## Au5Rb (space group No. 191)
r2SCAN results
a-axis lattice constant: 5.865 Å
unit cell dimension c: 4.439 Å
experiment: a = 5.762, c = 4.442 Å (diffraction)

## the gas-phase dissociative electron attachment e⁻ + MgCl(NH2) → Mg(NH2)⁻ + Cl
CCSD(T)//ωB97X-D3(BJ) results
remark: not checked against measurements
thermodynamic threshold (T = 0 K): 3.77 eV

## Al2O3 (amorphous), reaction Al-O + HF → Al-F + H-O of one molecule with one Al-O bond, at one 1.74 Å bond picked as typical, with the attacked Al bonded to 4 O, and the leaving O to 3 Al at angles of 114° and 116° to the bond
PBE0-D3(BJ) on r2SCAN+rVV10 geometries results
remark: a learned potential made the glass; the molecule splits at another bond first; the attacked bond doesn't fully break
theoretical zone-center band gap of the reacted supercell: 6.31 eV

## Ga5Ta6 (space group No. 194), r2SCAN structure
r2SCAN with spin–orbit coupling results
ballistic conductance per unit area across the (0001) plane: 0.355 ×10¹⁵ S/m²
ballistic conductance per unit area across the (10-10) plane: 0.301 ×10¹⁵ S/m²
ballistic conductance per unit area across the (11-20) plane: 0.303 ×10¹⁵ S/m²
ballistic conductance per unit area across the (10-11) plane: 0.351 ×10¹⁵ S/m²

## vacuum-separated HfO2 (-111) slab containing 6 cation layers and constructed from the monoclinic structure (space group P21/c), bare, doped with 1 Ba for Hf and 1 O vacancy per 44 Å² cell, dopants in the outermost cation layer
r2SCAN on r2SCAN+rVV10 geometries results
remark: the same calculation in r2SCAN+rVV10 missed its lab check
segregation energy from the film's middle (negative if favorable): -3.312 eV per Ba

## the reactant complex of the gas-phase reaction MoO2Br2 + Si(OH)(OSiH3)3 → MoO2(OH)Br + SiBr(OSiH3)3, singlet; second reactant: a molecular model of a lone silanol; surface modeled: silica
r2SCAN-D4//ωB97X-D3(BJ) results
remark: not checked against measurements
enthalpy relative to the separated reactants at 298 K: -34.7 kJ mol⁻¹

## Si(111), with one H on each top Si atom, etch step Cl(g) → Cl (on the site's own Si), with none of the surface's bonds parted (the first reaction of Cl• near the Si-Si back bond of (*Si)3SiCl), 1.15 nm² cell
rev-vdW-DF2//r2SCAN+rVV10 results
remark: not checked against measurements; its electronic state is in doubt; without the halogen atom's spin-orbit coupling
reaction energy referenced to the separated reactants: -1.40 eV

## amorphous InGaZnO_x (In/Ga/Zn molar ratio 2/1/3), O atom (bonded to 1 In and 3 Zn; 3.30 Å from the defect) at an O vacancy holding two H (charge 0; as two H on metals; the missing O was bonded to 1 In and 2 Zn; nearest metals Zn at 2.2 Å, In at 2.2 Å, Zn at 2.4 Å, In at 2.9 Å and Zn at 3.2 Å)
r2SCAN results
remark: such values missed their lab check; a learned potential made the glass
nuclear quadrupole coupling constant C_Q of ¹⁷O: 3.05 MHz
asymmetry parameter η of the electric field gradient tensor: 0.39

## an isolated pair of neutral H and Mg atoms, lowest electronic state found
scalar-relativistic r2SCAN results
E_HOMO at R = 0.05 Å: -3.53 eV
E_HOMO at R = 0.07 Å: -3.61 eV
E_HOMO at R = 0.1 Å: -3.69 eV
E_HOMO at R = 0.125 Å: -3.71 eV
E_HOMO at R = 0.15 Å: -3.69 eV
E_HOMO at R = 0.2 Å: -3.63 eV

## gas-phase reaction Ru(chd)(CO)2 + SiH(OSiH3)3 → RuH(Si(OSiH3)3)(chd)(CO)2, second reactant: a molecular model of a hydride; surface modeled: silica; chd: 1,3-cyclohexadiene
ωB97M-V//ωB97X-D3(BJ) results
remark: not checked against measurements; the bond is only partly broken in the product
enthalpy change from reactants to products at 298 K: -130.2 kJ mol⁻¹
molar Gibbs energy change on reaction at 100 °C and a pressure of 1 bar: -54.8 kJ mol⁻¹
molar Gibbs energy change on reaction at 200 °C and a pressure of 1 bar: -34.0 kJ mol⁻¹
molar Gibbs energy change on reaction at 300 °C and a pressure of 1 bar: -13.2 kJ mol⁻¹
molar Gibbs energy change on reaction at 400 °C and a pressure of 1 bar: 7.4 kJ mol⁻¹

## ZrO2 in the tetragonal P42/nmc phase with 6.25% silicon substitution on the cation sublattice, clamped to the polar phase's (111) plane at -1% biaxial strain, in its own lowest orientation, one quasi-random Zr30Si2O64 cell
r2SCAN results
remark: not checked against measurements
theoretical bandgap energy (counting any defect levels): 4.60 eV

## Ti3SiC2 MAX phase, (10-11) top surface, current in that plane and perpendicular to [-12-10], single crystal with fully diffuse surfaces
r2SCAN + a Boltzmann size-effect model results
remark: not checked against measurements; its bulk resistivity comes from a calculation that missed its lab check
295 K resistivity of a 5 nm-thick film: 35.1 μΩ·cm
295 K resistivity of a 10 nm-thick film: 29.5 μΩ·cm
295 K resistivity of a 20 nm-thick film: 26.5 μΩ·cm